DFT results

InSn₄Te₅ (space group R3̄m) by r2SCAN+rVV10 -> cell volume per atom 31.2 Å^3/atom
Ba₄YCuW₂O₁₂ (space group P4/mmm) by r2SCAN -> cell volume per atom 14.4 Å^3/atom
CsSb₄O₆I (space group P6/mmm) by r2SCAN+rVV10 -> cell volume per atom 23.2 Å^3/atom
PbAlO(BO3) (space group Pnma) by r2SCAN -> cell volume per atom 11.6 Å^3/atom [measured: volume = 11.33 Å³/atom (diffraction)]
Mg₂Ni₂Ta₂O₉ (space group P3̄c1) by r2SCAN+U -> cell volume per atom 10.7 Å^3/atom
rock-salt ScS (space group Fm3̄m) by r2SCAN -> cell volume per atom 17.7 Å^3/atom [measured: volume = 17.23 Å³/atom (diffraction)]
Sr₃Ga₃N₅ (space group P1̄) by r2SCAN -> cell volume per atom 15.3 Å^3/atom
L21 LaCu₂In by r2SCAN -> cell volume per atom 20.1 Å^3/atom [measured: volume = 20.04 Å³/atom (diffraction)]
Ag₁₆Ga₇SbB₈S₃₂ (space group P1), ISPIN = 1 by r2SCANh -> cell volume per atom 18.9 Å^3/atom
ZrCuSiAs-type LaZnAsO by r2SCAN+rVV10 -> cell volume per atom 18.8 Å^3/atom
TiZn (space group Fd3̄m) by r2SCAN -> cell volume per atom 15.6 Å^3/atom
ZrVAl (space group I4/mmm) by r2SCAN -> cell volume per atom 18.1 Å^3/atom
BaPd₃Ag₂ (space group P6/mmm) by r2SCAN -> cell volume per atom 20.4 Å^3/atom
Sc₃In₂Te₆ (space group C2/m) by r2SCAN -> cell volume per atom 31.5 Å^3/atom
SrPb₁₅Tm₈Sb₈O₄₈ (space group P1), ISPIN = 1 by r2SCANh -> cell volume per atom 14.0 Å^3/atom
Pb₂₀O₁₉ (space group P4̄), ISPIN = 1 by r2SCAN -> cell volume per atom 21.4 Å^3/atom
NaSn₂Te₃ (space group Pnma) by r2SCAN+rVV10 -> cell volume per atom 31.0 Å^3/atom
C40 VSi₂ by r2SCAN+rVV10 -> cell volume per atom 12.4 Å^3/atom [measured: volume = 12.82 Å³/atom (diffraction)]
stibnite Sb2S3 (space group Pnma) by r2SCAN+rVV10 -> cell volume per atom 24.7 Å^3/atom [measured: volume = 24.37 Å³/atom (diffraction)]
PrPdSn (space group Pnma) by r2SCAN -> cell volume per atom 23.9 Å^3/atom [measured: volume = 23.26 Å³/atom (diffraction)]
Sr₂BiVO₆ (space group Cmc2₁) by r2SCAN -> cell volume per atom 16.5 Å^3/atom
Y₄CuTe₃ (space group R3̄m) by r2SCAN+rVV10 -> cell volume per atom 27.6 Å^3/atom
NiSn₇Ge₁₆O₄₈ (space group C2) by r2SCAN -> cell volume per atom 13.1 Å^3/atom
AgInS2 (space group Pna21) by r2SCAN -> cell volume per atom 24.6 Å^3/atom [measured: volume = 24.22 Å³/atom (diffraction)]